[HSE] Mg2C3 (dimagnesium tricarbide) (C2/m), +3% equibiaxial strain in (100), other strain components zero: calculated minimum direct band gap = 2.764 eV, energy difference ΔE with respect to the unstrained lattice = 13.56 meV/atom, average in-plane stress (σxx + σyy)/2 (tensile > 0) = 6.229 GPa
[DD-PBE0] TiHfSi2O8 (C222), -0.75% uniaxial strain parallel to [010]: calculated minimum direct band gap = 4.771 eV
[RS-DDH] Rb2TiCl6 (rubidium hexachlorotitanate(IV)) (P-3m1): calculated minimum direct band gap = 4.682 eV
[GGA-PBEsol] Al2In3P3As2 (Imm2), (001)-plane biaxial strain: -2%: calculated minimum direct band gap = 0.793 eV
[HISS] AlB2P2Sb (P3m1): calculated minimum direct band gap = 1.826 eV, mh* (harmonic average over directions) = 0.285 m_e, Voigt–Reuss–Hill shear modulus = 88.91 GPa, E_VRH = 213.3 GPa, stiffness matrix element C11 = 238.6 GPa, stiffness matrix element C12 = 53.44 GPa
[DD-RSH-CAM] WSTe (R3m), -1% biaxial strain in the (0001) plane: calculated minimum direct band gap = 1.965 eV
[GGA-PBEsol] Ca3PIBr2 (P4/mmm): calculated minimum direct band gap = 1.293 eV
[LDA+U] Zn2Cd2SSe3 (R3m): calculated minimum direct band gap = 0.592 eV
[HSE] ferroelectric LiTaO3 (R3c), at 15 GPa: calculated minimum direct band gap = 5.842 eV; vs experimental value: LiTaO3 (R3c) at ambient pressure: smallest direct gap 4.9 eV (298 K)
[RS-DDH] Sr2Ta2O7 (Cmcm), at 15 GPa: calculated minimum direct band gap = 4.878 eV; vs experimental value: Sr2Ta2O7 (Cmcm) at ambient pressure: band gap 4.6 eV
[GLLB-SC] Cd2TlLiF4Cl2 (I4mm), at a pressure of 1 GPa: calculated minimum direct band gap = 5.002 eV
[HSE] Al5AsSb4 (Imm2), at a pressure of 2 GPa: calculated minimum direct band gap = 1.516 eV
[MN12-L] CdAlAsSe (R3m), -1% biaxial strain in the (0001) plane: calculated minimum direct band gap = 1.629 eV
[r2SCAN+rVV10] Cd2MgS2Se (I-4m2), (001)-plane biaxial strain: +1.6%: calculated minimum direct band gap = 1.840 eV
[HSE] tetragonal strontium molybdate(VI): calculated minimum direct band gap = 5.258 eV
[GGA-PBEsol] Ag2MgGeS4 (P-42m), at the lattice parameters of MgAg2SnS4: calculated minimum direct band gap = 0.528 eV
[r2SCAN-L] CdZn4O5 (R3m), +3% biaxial strain in the (0001) plane: calculated minimum direct band gap = 0.411 eV
[HSE] stannite CZGeSe, at the lattice parameters of Cu2ZnSnSe4: calculated minimum direct band gap = 0.615 eV; vs experimental value: unstrained Cu2ZnGeSe4 (I-4): band gap 1.38 eV (powder, diffuse reflectance)
[HSE06+D3(BJ)] InGeO3 (P-31m): calculated minimum direct band gap = 3.151 eV
[r²SCAN] Zn2CaPCl3 (Pm), at the lattice parameters of CaZn2PBr3: calculated minimum direct band gap = 2.570 eV
[DD-PBE0] LiNa3H4S4 (P1): calculated minimum direct band gap = 6.130 eV
[r2SCANh] zinc blende aluminum monophosphide, -2.4% equibiaxial strain in (111), other strain components zero: calculated minimum direct band gap = 4.556 eV; vs experimental value: unstrained AlP (zincblende, F-43m): smallest direct gap 3.62 eV (298 K)
[HSE] barium nickel oxide Ba3NiO4 (I4/mmm): calculated minimum direct band gap = 3.649 eV
[PBEsol+D3(BJ)] cadmium tin zinc telluride CdSnZn2Te4 (I-4), ε = +1.5% along [001], all other strain components zero: calculated minimum direct band gap = 1.391 eV